- InPd5Zr4 (space group P4/mmm), uniaxially strained by -1% along [110]: r2SCAN+D3(BJ) volume per atom 18.1 Å³ per atom
- Sr8NbRuO12 (space group R-3): MACE-MPA-0 (machine-learned potential) volume per atom 15.6 Å³ per atom
- KrF3 (space group P21/c), at 1.5 GPa: HSE06+D3(BJ) volume per atom 15.7 Å³ per atom
- SnSi2O6 (space group C222), P2 order with 33% unlike pairs: PBEsol volume per atom 16.0 Å³ per atom
- NiMgN (space group P4/mmm): MACE-MPA-0 (machine-learned potential) volume per atom 11.7 Å³ per atom
- Ba2Pd2Ag (space group C2/c): r2SCAN volume per atom 26.8 Å³ per atom
- ordered ZnS0.25Se0.75 (space group Amm2), uniaxially strained by -1.5% along [010]: PBEsol volume per atom 21.5 Å³ per atom
- ZrTe3 (space group P4/nmm): SG4 volume per atom 27.1 Å³ per atom; vs measured: ZrTe3 (P21/m): volume = 28.95 Å³/atom (293 K, diffraction)
- C8O4S2 (space group Pnnm): r2SCAN+D3(BJ) (remark: doubtful) volume per atom 14.1 Å³ per atom; vs measured: C8O4S2 (Pca21): volume = 14.67 Å³/atom (diffraction)
- LaPS (space group Pnma), uniaxially strained by -1.5% along [100]: PBEsol volume per atom 22.0 Å³ per atom
- W5Co (space group Cmmm): PET-OMat-S (machine-learned potential) volume per atom 15.4 Å³ per atom
- Ru3PdCo12 (space group P-6m2): PBEsol volume per atom 11.3 Å³ per atom